PBEsol predicts that SrNiF6 [R-3m] (-4.5% biaxial strain in the (11-20) plane, other dimensions held) has a lowest optical phonon at the zone centre (negative if imaginary) of -78.93 cm⁻¹, a mean electronic relative permittivity of 3.649 and a long-wavelength refractive index (mean over directions) of 1.910.
GFN1-xTB (tight binding) gives Al$_4$BAs$_5$ [R3m, #160] a shear modulus (Hill average) of 25.70 GPa, a Young's modulus (Hill average) of 69.59 GPa, an elastic constant C11 of 114.7 GPa, an elastic constant C12 of 64.67 GPa, an elastic constant C13 of 51.58 GPa and an elastic constant C33 of 151.0 GPa.
r2SCAN predicts that KCsS [R-3m, #166] has a computed smallest direct gap of 2.686 eV.
PET-OMAD-S (machine-learned potential) predicts that Mg$_4$Cd$_2$S$_5$Se [R3m, #160] has a bulk modulus of 55 GPa.
r2SCAN gives ZnTa$_4$C$_2$P [P-6m2, #187] a resistivity from phonons at 300 K (in the basal plane) of 32.26 μΩ cm, a resistivity from phonons at 300 K (along c) of 34.50 μΩ cm, an electron-phonon coupling constant λ of 0.431 and an electrons' mean free path at 300 K of 6.292 nm.
r2SCAN predicts that Na2PbZnF6 [Fm-3m] has a lowest optical phonon at the zone centre (negative if imaginary) of -138.2 cm⁻¹, a mean electronic relative permittivity of 2.353, a long-wavelength refractive index (mean over directions) of 1.534 and a birefringence (extraordinary less ordinary index) of 0.000.
EAM (force field) predicts that AlTiPt6 [P4/mmm] has a bulk modulus of 233 GPa.
r2SCAN predicts that Pt3CuAl2 [P3m1] (+3.6% biaxial strain in the (0001) plane) (remark: without LO-TO splitting) has a highest zone-center phonon of 393 cm⁻¹.
PET-MAD-S 1.6 (machine-learned potential) predicts that Sn$_2$YMg [P4/mmm, #123] (remark: without LO-TO splitting) has a highest zone-center phonon of 215 cm⁻¹.
optB88-vdW gives SrSi [R-3m, #166] (on the lattice of SrAl) a density of states within about 0.2 eV of the Fermi level of 0.672 states/eV per atom and a mean Fermi velocity of 5.043 10⁵ m/s.
r2SCAN predicts that AlSc$_2$N$_3$ [P2/m, #10] (remark: without LO-TO splitting) has a highest zone-center phonon of 749 cm⁻¹.
rev-vdW-DF2 predicts that Ti2Ge [I4/mcm] (remark: without LO-TO splitting) has a highest zone-center phonon of 341 cm⁻¹.
PBEsol gives RhIrW$_2$ [P4/mmm, #123] a resistivity times mean free path, ρλ (mean over directions) of 8.207 10⁻¹⁶ Ω m², a resistivity times mean free path, ρλ (in the basal plane) of 7.238 10⁻¹⁶ Ω m², a resistivity times mean free path, ρλ (along c) of 11.21 10⁻¹⁶ Ω m², a Poisson's ratio (Hill average) of 0.267, a longitudinal speed of sound in a polycrystal of 5.608 km/s and a transverse speed of sound in a polycrystal of 3.161 km/s.
HSE06+D3(BJ) gives ReTaS$_3$Te [P3m1, #156] a computed band gap of 0.0 eV.
LDA predicts that Ag$_2$ScNaCl$_6$ [R3, #146] has a volume of 22 Å³ per atom.
r2SCAN gives ordered In$_{0.25}$Ga$_{0.75}$As$_{0.75}$Sb$_{0.25}$ [P3m1, #156] a volume of 26 Å³ per atom.
HSE06 gives BeO$_2$ [Pa-3, #205] a volume of 6 Å³ per atom.
SevenNet-l3i5 (machine-learned potential) predicts that ordered Rb$_{0.5}$K$_{0.5}$TlAu$_2$Te$_2$ [C2/m, #12] (remark: without LO-TO splitting) has a highest zone-center phonon of 156 cm⁻¹.
PBEsol gives ordered CsSr$_{0.5}$Ca$_{0.5}$Cl$_3$ [Fm-3m, #225] a Poisson's ratio (Hill average) of 0.293, a longitudinal speed of sound in a polycrystal of 3.670 km/s, a transverse speed of sound in a polycrystal of 1.987 km/s and an elastic Debye temperature of 205.8 K.
HSE12s gives Cr$_3$N [P6$_3$22, #182] (-4.5% biaxial strain in the (0001) plane, other dimensions held) a density of states within about 0.2 eV of the Fermi level of 0.571 states/eV per atom, an energy relative to the unstrained cell of 110.3 meV/atom and a mean in-plane stress, positive in tension of -45.68 GPa.
HSE06 predicts that CsCl-type FeCo (-3% biaxial strain in the (111) plane) has a volume of 11 Å³ per atom. When unstrained FeCo (Pm-3m) is measured, the volume is 11.66 Å³/atom (diffraction).
HSE06 gives ordered InPSTe$_{1.5}$Se$_{1.5}$ [P1, #1] (remark: doubtful: it includes the strain energy of another functional's geometry) an energy of mixing from InPSSe3 and InPSTe3 in the P1 structure of 6.708 meV/atom.
HSE06 gives CuPt$_5$ [P-62m, #189] (remark: without LO-TO splitting) a highest zone-center phonon of 180 cm⁻¹.
r2SCAN gives CrCdAlF6 [P312] (remark: doubtful: two programs disagree under PBEsol) a hole mass (harmonic mean over directions) of 1.697 m_e.